First-principles data

## V2O5 (vanadium oxide) [I41, no. 80]
DFT-r2SCAN results
atomic volume: 23 A^3/atom
experimental value: V2O5 (Pmmn): volume = 12.91 Å³/atom (diffraction)